Simulation summary

the Pt-Ag compound Pt₇Ag in Fm-3m, cubic was studied in BEEF-vdW (remark: doubtful), where its N(E) within ~0.2 eV of EF equals 1.428 states/eV per atom.

In₃Te₄ (indium telluride) in R-3m, rhombohedral (-0.8% uniaxial deformation along [1-100]) was studied in rVV10, where its calculated energy gap equals 0.0 eV.

CrCo₂PdN (chromium cobalt palladium nitride) in P4/mmm, tetragonal was studied in PBEsol+SOC, where its N(E) within ~0.2 eV of EF equals 1.139 states/eV per atom, its maximum spin magnetic moment on a single atom equals 1.683 μB and its highest atom-resolved orbital moment mL in absolute value equals 0.023 μB.

hafnon (hafnium silicate) was studied in GAM, where its hole effective mass (harmonic mean over directions) equals 2.500 mₑ.

Within PET-OMAD-S (machine-learned potential), OsIn2 in Fddd (remark: without LO-TO splitting) is found to have a highest optical phonon frequency at Γ of 225 cm^-1.

Within r2SCAN+rVV10, Sc₆SnGeTe₄ in C2/m, monoclinic (remark: doubtful: it includes the strain energy of another functional's geometry) is found to have a ΔHf of -1.2 eV/atom.

Within SevenNet-l3i5 (machine-learned potential), Nb₅Se₄ (niobium selenide) in I4/m, tetragonal is found to have a Hill shear modulus of 30.20 GPa, a Young's modulus (Voigt–Reuss–Hill average) of 81.69 GPa, a second-order elastic constant C11 of 114.5 GPa, a second-order elastic constant C12 of 93.59 GPa, a second-order elastic constant C13 of 70.73 GPa and a second-order elastic constant C33 of 130.8 GPa.

lanthanum diselenide (LaSe₂) in P4/nmm, tetragonal was studied in PBEsol, where its calculated energy gap equals 0.0 eV. Measurements on LaSe2 (P21/c) find a band gap of 1.06 eV (film, optical transmission).

Cu₂B₂S₂TeSe in C2, monoclinic was studied in HSE06, where its atomic volume equals 17 Å³ per atom.

Within DSH+SOC, γ-tellurium dioxide (+2% [001] uniaxial strain, lateral dimensions fixed) (remark: doubtful: a control may not isolate what it is meant to, or may not be quite as described) is found to have a photon energy at which the absorption coefficient reaches 10 μm⁻¹ of 5.636 eV.

Within PBEsol, Cd7Se5Te2 in R3m is found to have a ΔHf of -0.5 eV/atom.

Within N12, manganese gallium selenide (MnGa₂Se₄) in I-4, tetragonal is found to have a net magnetization of 0.7 Bohr magnetons per atom.

Within PBEsol, chalcopyrite CuGaTe2 in I-42d (+1.5% uniaxial strain along [100]) is found to have a hole effective mass (harmonic mean over directions) of 0.091 mₑ, a strain energy Es of 0.863 meV per atom and a uniaxial stress (tension positive) of 0.725 GPa. In the lab, CuGaTe2 (I-42d) shows a hole mass of 0.65 m_e (powder, doped, 300 K, density-of-states mass from measured Seebeck and Hall data).

Within rev-vdW-DF2, strontium titanate (SrTiO₃) in P4mm, tetragonal (remark: doubtful) is found to have a hole effective mass (harmonic mean over directions) of 1.136 mₑ.

C₁₀H₈N₆ in P2₁/c, monoclinic (+1.12% shear deformation between [100] and [010]) was studied in r2SCAN+D3(BJ) (remark: doubtful), where its hole effective mass (harmonic mean over directions) equals 3.245 mₑ.

Mg2STe in Cm was studied in PBEsol (remark: doubtful: it relaxed to a cell whose proportions differ from the given one's by over 8%), where its ΔE relative to the I-42d configuration equals 39.38 meV per atom.

Sc₂TiN₃ (scandium titanium nitride) in P-3m1, trigonal (fixed Sc₂HfN₃ cell) was studied in r2SCAN, where its average nearest-neighbor distance equals 2.236 Å and its ⟨d⟩ from the Ti site to its 6 NNs equals 2.202 Å.

AlB₃N₂As₂ in Pmm2, orthorhombic was studied in HSEsol, where its calculated minimum vertical band gap equals 0.443 eV.

C₈H₁₀N₂O₆ in P1, triclinic (pressurized to 4.5 GPa) was studied in HSE06+D3, where its lattice parameter a equals 4.710 Å, its lattice parameter b equals 4.950 Å, its length of lattice vector c equals 9.011 Å, its calculated density equals 1.934 g/cc, its average nearest-neighbor distance equals 1.108 Å and its distance from carbon to the closest atom in its first coordination shell equals 1.074 Å. When C8H10N2O6 (P1) is measured, a = 4.918, b = 5.49, c = 9.532 Å (293 K, X-ray diffraction, on the paper's own axes).

Within r2SCAN, TiAgF₆ (titanium silver fluoride) in Fm-3m, cubic (fixed HfAgF₆ cell) is found to have an average nearest-neighbor distance of 1.946 Å and a ⟨d⟩ from the Ti site to its 6 NNs of 1.897 Å.

Within PBEsol, CdH₂F₄ in Fddd, orthorhombic is found to have a Hill shear modulus of 21.96 GPa, a Young's modulus (Voigt–Reuss–Hill average) of 59.69 GPa, a VRH Poisson's ratio of 0.359, a polycrystalline longitudinal sound velocity of 4.783 km/s and a transverse sound velocity vt of the polycrystalline aggregate of 2.241 km/s.

AgTeS₂ in Pmn2₁, orthorhombic ((010)-plane biaxial strain: +2%, cell clamped out of plane) was studied in r2SCAN, where its strain energy Es equals 3.213 meV per atom and its mean in-plane stress (negative in compression) equals 0.979 GPa.

Within PET-OMAD-S (machine-learned potential), InAlTe2 in R3m is found to have a Hill shear modulus of 21.60 GPa, a Young's modulus (Voigt–Reuss–Hill average) of 54.91 GPa, a total-energy difference E − E_I4/mcm of 48.78 meV per atom, a VRH Poisson's ratio of 0.271, a polycrystalline longitudinal sound velocity of 3.373 km/s and a transverse sound velocity vt of the polycrystalline aggregate of 1.891 km/s.

Within r2SCAN, Co4Ni3 in I4/mmm is found to have a ΔHf of 0.0 eV/atom.